## palladium monogermanide (PdGe) (#198), 10 GPa
optB88-vdW results
density of states within about 0.2 eV of the Fermi level: 0.294 states/eV per atom

## Al2Sc2Y3N7 (#166)
r2SCAN+D3(BJ)-ATM results
hole mass (harmonic mean over directions): 0.472 m_e

## TlRb2NaF6 (#148)
DD-r2SCANH results
calculated band gap: 8.98 eV

## KO (C2/m)
PET-OMat-S+D3(BJ) (machine-learned potential) results
volume: 19.6 Å³ per atom
expt.: KO (Cmce): volume = 19.10 Å³/atom (diffraction)

## MgCdZn5O7 (R3m)
HSE06 results
remark: without LO-TO splitting
highest zone-center phonon frequency: 656 cm⁻¹

## Cr2Ge2STe3 (#160)
LDA results
remark: doubtful: it includes the strain energy of another functional's geometry
formation energy: 0.01 eV per atom

## MoSrAsO6 (#149)
MGGAC results
density of states within about 0.2 eV of the Fermi level: 0.299 states/eV per atom

## wurtzite indium(III) phosphide (#186), +1.5% [1-100] uniaxial strain
Vashishta (force field) results
volume: 26.0 Å³ per atom
expt.: unstrained InP (F-43m): volume = 25.41 Å³/atom (diffraction)

## Pb2CsFrF6 (#225)
MS-PBEl results
formation energy: -2.38 eV per atom

## W2S3Te (#6)
r2SCAN+D3(BJ) results
highest zone-centre vibration of the computed cell: 417.9 cm⁻¹

## Mg2SSe (P-4m2), +2.4% uniaxial strain along [001], other dimensions held
vdW-DF2 results
energy relative to the unstrained cell: 2.862 meV/atom
uniaxial stress, positive in tension: 1.413 GPa

## CdMg3Ge8 (#166)
mBEEF results
remark: doubtful: it includes the strain energy of another functional's geometry
energy of mixing from MgGe2 and CdGe2 in the R-3m structure: 8.186 meV/atom

## VTa2 (#139)
GGA-PBEsol results
calculated band gap: 0.00 eV

## TiPd2Sb (P4/mmm)
BLYP results
formation energy: -0.38 eV per atom

## ZnMgO2 (#12), -2% [010] uniaxial strain
GGA-PBEsol results
volume: 9.4 Å³ per atom

## GaCdSbTe (#160), +1.5% isotropic strain within the (0001) plane
SevenNet-0 (machine-learned potential) results
remark: without LO-TO splitting
highest zone-center phonon frequency: 158 cm⁻¹